Computed values

formula & symmetry & system & measured & method & result \\
\hline
ZrCu7Al5 & Cm & - & - & DFT-r2SCAN & a 9.816 Å; cell length b 8.465 Å; lattice constant c 4.887 Å \\
BaTiV2O8 & C2/m & N substituting for O (site 1 of 3), 1 in 32 & - & DFT-r2SCAN & a 8.818 Å; cell length b 5.578 Å; lattice constant c 7.564 Å; ⟨d⟩ from the doped site to its 2 NNs 1.882 Å; ΔV/V (per-atom volumes) 0.839 % \\
1T-vanadium disulfide & P-3m1 & Ga-for-vanadium substitution, 1 in every 9 substituted & - & r2SCAN+D3(BJ) & a 3.275 Å; lattice constant c 5.679 Å; ⟨d⟩ from the doped site to its 6 NNs 2.396 Å; ΔV/V (per-atom volumes) 1.343 % \\
Ta3V4Sn & P4/mmm & - & - & DFT-r2SCAN & a 4.506 Å; lattice constant c 6.296 Å \\
Ta4Mo4S2Se13I & Cm & - & - & r2SCAN+D3(BJ) & a 11.70 Å; cell length b 6.749 Å; lattice constant c 14.24 Å \\
Ga4AlPSb4 & Imm2 & - & - & DFT-r2SCAN & a 4.248 Å; cell length b 4.255 Å; lattice constant c 29.91 Å; mass per unit volume 5.062 g/cm^3; average nearest-neighbor distance 2.582 Å; minimum nearest-neighbour distance 2.457 Å \\
EuPt2Si2 & C2/m & - & - & DFT-PBEsol & a 5.597 Å; cell length b 9.961 Å; lattice constant c 4.183 Å \\
MoIr3 & P63/mmc & - & a = 5.487, c = 4.385 Å (diffraction) & DFT-r2SCAN & a 5.503 Å; lattice constant c 4.387 Å \\
lithium bromide & F-43m & I-for-Br substitution, 1 in every 27 substituted & - & DFT-r2SCAN & a 5.869 Å; ⟨d⟩ from the doped site to its 4 NNs 2.717 Å; ΔV/V (per-atom volumes) 1.113 % \\
V7Pt & Im-3m & Pd-for-Pt substitution, 1 in every 4 substituted & - & DFT-r2SCAN & a 5.976 Å; ⟨d⟩ from the doped site to its 8 NNs 2.592 Å; ΔV/V (per-atom volumes) 0.023 % \\
rock-salt hafnium nitride & - & Re-for-Hf substitution, 1 in every 16 substituted & - & DFT-r2SCAN & a 4.512 Å; ⟨d⟩ from the doped site to its 6 NNs 2.272 Å; ΔV/V (per-atom volumes) -0.869 % \\
tantalum digermanide & P6222 & - & a = 4.948 Å (CrSi2 type), density = 11.28 g/cm³ (CrSi2 type, pycnometric) & DFT-r2SCAN & a 4.971 Å; lattice constant c 6.741 Å; mass per unit volume 11.26 g/cm^3; average nearest-neighbor distance 2.659 Å; minimum nearest-neighbour distance 2.652 Å \\